Simulation summary

1. Ga2BAs3 in P3m1, (11-20) surface, 3.9 Å film: HSE E_vac − E_VBM 5.89 eV
2. monoclinic KSbP₂S₇ in C2, neutral phosphorus vacancy, supercell size: 33 atoms: AM05 total spin magnetic moment of the cell 1 μB, largest on-site spin moment 0.293 μB
3. Cu2Al3 in P-3m1, (0001) surface, 10.1 Å film: GGA-PBEsol workfunction 4.30 eV
4. orthorhombic Al₂SiO₅ in Pnnm, germanium atom occupying an aluminum lattice site (6-fold site), 1/8 substitution: GGA-PBEsol (remark: doubtful) total spin magnetic moment of the cell 0.499 μB, largest on-site spin moment 0.183 μB
5. hexagonal BaGe₃(101̄1) slab in P6₃/mmc, 3.8 Å thick film: GGA-PBE (remark: doubtful: it includes the strain energy of another functional's geometry) surface energy σ 0.47 J m-2
6. LiInTe2 in P3m1: HSE calculated largest eigenvalue gap in the neighborhood of the Fermi level 0.729 eV, calculated highest occupied to lowest unoccupied eigenvalue gap 0.729 eV; vs lab value: LiInTe2 (chalcopyrite, I-42d): band gap = 1.46 eV
7. wurtzite MgTe(101̄0) slab, 8.0 Å thick film: LDA CBM depth below vacuum 3.70 eV
8. rhombohedral MnO in R3̄m: PBE+U largest on-site spin moment 4.510 μB; vs lab value: ordered moment = 4.61 μB (for Mn, 2 K, neutron powder diffraction)